Compound; Symmetry; System; Theory; Remark; Result; lab value
c-In2O3; -; -; DFT-r2SCAN; -; "electronic permittivity 4.32; lowest optical vibration at Γ 98 cm⁻¹; highest vibration at Γ, with the longitudinal shift 620 cm⁻¹; mean frequency of the polar vibrations 348 cm⁻¹"; electronic permittivity 3.95
C3GeTa4; No. 194; -; r2SCAN+rVV10; -; bulk modulus 271 GPa; -
N5O2Sc7; No. 12; -; DFT-r2SCAN; -; "least plasma energy over polarisations 4.47 eV; ratio of the second-greatest to the greatest of the three principal plasma energies 0.94; share of sunlight that a flat surface absorbs 45 %; transmittance of daylight through a film 10 nm thick 95 %; plasmonic quality −ε1/ε2 at 633 nm 0.55; reflectance at 633 nm 34 %"; -
Fe5O8; Cmc21; -; DFT-r2SCAN; -; "density 4.96 g/cm³; energy above competing phases 58 meV/atom; cohesive energy 5.11 eV/atom"; -
GaAlI4; Pnna; -; DFT-HSE06; -; calculated least direct gap 3.96 eV; -
Ag2HgSiTe4; No. 7; temperature: 600, bands: hse06, carriers: electrons, doping: 19; strained cells' levels (r2SCAN, without spin-orbit coupling); -; electrons' deformation potential 5.8 eV; -
FeGe4Mn3; No. 146; -; DFT-r2SCAN; -; "shear modulus 58 GPa; Young's modulus 144 GPa"; -
Al2MgO4 spinel; No. 227; -; DFT-r2SCAN; -; "density 3.58 g/cm³; energy above competing phases -41 meV/atom; cohesive energy 6.15 eV/atom"; density 3.58 g/cm³ (spinel, transparent ceramic), cohesive energy 6.101 eV per atom
ordered Ba0.75Ca0.25CeAs2; No. 166; -; r2SCAN+rVV10; -; net magnetic moment 0.00 μB/atom; -
AlRuSc2; No. 225; -; Meep, on r2SCAN; -; "wire-grid extinction ratio at 365 nm 39.6 dB; wire-grid transmittance at 365 nm 63 %"; -
WO2; Fm-3m; -; r2SCAN+U; -; bulk modulus 306 GPa; -
ISiY(0001) slab; No. 164; -; DFT-r2SCAN; -; surface energy 0.02 J/m2; -
NiPd4O5; P42/m; -; r2SCAN+U; -; "largest atomic moment 1.58 μB; magnetisation 0.00 T; lead of parallel spins over the best other order -5 meV per magnetic atom"; -
N5PSi2Zn(111) slab; No. 36; -; DFT-r2SCAN; may be polar; surface energy 2.20 J/m2; -
BaInO; No. 123; -; DFT-r2SCAN; -; formation energy -1.79 eV/atom; -
RbSb3Se5; P21/c; -; r2SCAN+rVV10; -; volume 30.1 Å³/atom; volume 29.61 Å³/atom (diffraction)
CoInMg; No. 131; -; DFT-r2SCAN; -; net magnetic moment 0.00 μB/atom; -
O4SnZr; No. 47; -; Slack's formula on r2SCAN's elastic constants; -; lattice thermal conductivity at 300 K by Slack's formula 11.9 W/(m K); -
CoPRh(100) slab; No. 216; no spin; DFT-r2SCAN; -; work function 4.98 eV; -
K2NiF4-type O4RuSr2; -; -; DFT-r2SCAN; -; bulk modulus 147 GPa; -
hR24-WB3; R-3m; temperature: 600, bands: hse06, doping: 20; Boltzmann transport with scattering in proportion to the density of states (r2SCAN's bands fitted to HSE06's, with spin-orbit coupling); -; "Seebeck coefficient with 10²⁰ electrons per cm³ at 600 K, with scattering in proportion to the density of states 10 μV/K; Seebeck coefficient with 10²⁰ holes per cm³ at 600 K, with scattering in proportion to the density of states 14 μV/K"; -
GaO3Si; No. 162; -; Boltzmann equation in the hybrid HSE06; -; "ratio of the best direction's lattice thermal conductivity to the worst's at 300 K by the Boltzmann equation in HSE06 1.65; lattice thermal conductivity in its worst direction at 300 K by the Boltzmann equation in HSE06 30.78 W/(m K); mean width of the phonons, as a share of their frequency, at 300 K by the Boltzmann equation in HSE06 0.71 %; mean lattice thermal conductivity in HSE06 at 300 K 44.1 W/(m K)"; -
Sc2SiS; R-3m; -; DFT-r2SCAN; -; formation energy -1.42 eV/atom; -
CdF5InOZn; No. 33; -; r2SCAN+rVV10, without spin-orbit coupling, over all directions; -; mean electron effective mass 0.39 m_e; -
IrRhSe3; No. 148; wavelength: 980, thickness: 1500, diameter: 20, bias: 2, gap: HSE06, bands: hse06; AMSET (on HSE06's bands); -; "mobility of electrons in the photodiode 270.4 cm²/(V s); mobility of holes in the photodiode 1443.9 cm²/(V s)"; -
monoclinic LiO3V; -; -; at 0 K, the Pockels tensor; -; "largest clamped Pockels coefficient r 0.00 pm/V; clamped n³r over the permittivity along the field in the best direction 0.00 pm/V; largest clamped n³r 0.00 pm/V"; -
AlMo2Tc3W; No. 131; -; DFT-r2SCAN; -; net magnetic moment 0.00 μB/atom; -
MgN6Zr4; No. 12; -; DFT-r2SCAN; -; volume 12.9 Å³/atom; -
LuNaO8Si2Sr2; No. 14; -; DFT-r2SCAN; -; volume 13.4 Å³/atom; -
Sb3Se6Y; No. 14; gap: HSE06, wavelength: 1310, height: 262; MPB, on r2SCAN with the gap of HSE06; -; least pitch of two waveguides at 1310 nm 928 nm; -
ordered Mg0.25Hg0.75As4; No. 1; temperature: 600, bands: hse06, carriers: electrons, doping: 19; strained cells' stresses (r2SCAN); -; longitudinal modulus, as AMSET was given it 61 GPa; -
Cs2AgNbTe4; Fddd; -; r2SCAN+rVV10; -; formation energy -0.82 eV/atom; -